Benchmark for Rb2B4O7 (P-1)

Volume. Calculations give 12.8 Å³/atom with r2SCAN meta-GGA. In the lab it is 12.80 Å³/atom (diffraction).